Simulation summary

| formula | symmetry | system | theory | remark | result | lab value |
|---|---|---|---|---|---|---|
| Ga3Al3Sb2P4 | Cm | - | PBEsol | - | mean nearest-neighbour (NN) distance of phosphorus for a coordination number of 4 2.384 Å; mean nearest-neighbour (NN) distance of antimony for a coordination number of 4 2.616 Å | - |
| rhombohedral sodium niobate | R3c, #161 | cadmium on the sodium site, on 1 of 8 sublattice sites | PBE | doubtful: it includes the strain energy of another functional's geometry | energy of substitution 2.82 eV | - |
| In3GaTe4 | I422 | - | PBE | - | ρ_calc 5.994 g/cm³; average nearest-neighbor distance 3.031 Å; a-axis lattice constant 8.452 Å; length of lattice vector c 7.172 Å; mean nearest-neighbour (NN) distance of indium for a coordination number of 4 3.090 Å; mean nearest-neighbour (NN) distance of gallium for a coordination number of 4 3.569 Å | - |
| tetragonal Na₂BrF | P4/mmm, #123 | - | PBE | - | ΔHf -1.99 eV per atom | - |
| Zr3CN2 | P-3m1 | neutral N vacancy, 24-atom cell | AM05 | - | DOS within ~0.4 eV of EF 0.309 states/eV per atom | - |
| WMoSi4 | - | (100) film, about 8 Å thick ({001} on the underlying tetragonal axes), with Al for the outermost Si | PBE | - | calculated band gap 0.00 eV | - |
| monoclinic ordered Zn₀.₅Cd₀.₅S | Cm, #8 | - | PBE | - | cell volume per atom 23.0 Å^3/atom | - |
| cubic nickel oxide (NiO) | Fm3̄m, #225 | (110)-oriented surface, film 8.6 angstroms in thickness | LDA | doubtful | average nearest-neighbor distance 1.951 Å; film thickness (nucleus to nucleus) 7.083 Å; shortest interatomic contact 1.873 Å | - |
| cubic Rb₂MoAgCl₆ (rubidium molybdenum silver chloride) | Fm3̄m, #225 | selenium on the chlorine site, on 1 of 18 sublattice sites | PBEsol | - | total spin moment per cell 8 μ_B; maximum local spin moment 2.374 μ_B | - |
| hexagonal ordered Ta₀.₅Nb₀.₅N | P6̄m2, #187 | - | PET-OMAD-S (machine-learned potential) | - | bulk modulus B0 305 GPa | - |
| cubic Cu₃Zn₃P₄ (copper zinc phosphide) | P4̄3m, #215 | sulfur on the phosphorus site, 25% S doping | PBE | - | DOS within ~0.4 eV of EF 0.364 states/eV per atom | - |
| monoclinic ordered Ge₀.₁₂₅Si₀.₈₇₅ | Pm, #6 | neutral interstitial hydrogen, 32-atom supercell | PBEsol | - | calculated largest Eg near the Fermi energy 0.297 eV; calculated energy separation between the highest filled and lowest empty states 0.000 eV | - |
| orthorhombic IrRu₃Rh₆Ni₂Al₁₂ | Fmm2, #42 | - | PBE | - | ρ_calc 8.070 g/cm³; average nearest-neighbor distance 2.557 Å; a-axis lattice constant 6.062 Å; lattice constant b 8.381 Å; length of lattice vector c 25.18 Å; mean nearest-neighbour (NN) distance of ruthenium for a coordination number of 8 2.586 Å | - |
| (010) orthorhombic ordered TaW₀.₅Mo₀.₅Si₄ surface | Cmm2, #35 | film 4.0 angstroms in thickness | PET-OMat-S (machine-learned potential) | - | E_surf 2.08 J/m² | - |
| MoB4 | Immm | - | r2SCAN | without LO-TO splitting | highest optical phonon frequency at Γ 877 cm⁻¹ | - |
| orthorhombic ordered Cd₀.₈Hg₀.₂Te₀.₆Se₀.₄ | Imm2, #44 | - | PET-OMat-S+D3(BJ) (machine-learned potential) | - | cell volume per atom 32.3 Å^3/atom | - |
| beta-zirconium nitride chloride | - | - | HSEsol | - | calculated direct band gap 3.205 eV | smallest direct gap = 3.4 eV (at an unstated temperature, by optical absorption) |
| YZrCl₂ (yttrium zirconium chloride) | - | neutral missing chlorine atom (next to 3 Y) in a sheet, 36-atom supercell | PBE | doubtful | electron work function 4.65 eV | - |
| D019 Zr₃Al | - | - | AM05 | - | ΔHf -0.30 eV per atom | - |
| ZrTiSi2 | Pmn21 | (010) surface, 6.8 Å film | PET-OMat-S (machine-learned potential) | - | E_surf 2.21 J/m² | - |
| (112̄0) trigonal In₂AlPSb₂ surface | P3m1, #156 | film 6.5 angstroms in thickness | PBEsol | - | E_surf 0.43 J/m² | - |
| (010) monoclinic ordered Al₀.₇₅Ga₀.₂₅P surface | Cm, #8 | film 5.8 angstroms in thickness | PBE+D3(BJ) | doubtful: it includes the strain energy of another functional's geometry | E_surf 1.11 J/m² | - |
| monoclinic Na₂LiRh₃O₆ (sodium lithium rhodium oxide) | C2/m, #12 | (010)-oriented surface, film 14.1 angstroms in thickness | revPBE | - | E_vac − E_CBM 3.18 eV | - |
| monoclinic Ni₃Te₂ (nickel telluride) | P2₁/m, #11 | (010)-oriented surface, film 5.7 angstroms in thickness | PBE | - | average nearest-neighbor distance 2.427 Å; film thickness (nucleus to nucleus) 4.424 Å; shortest interatomic contact 2.341 Å | - |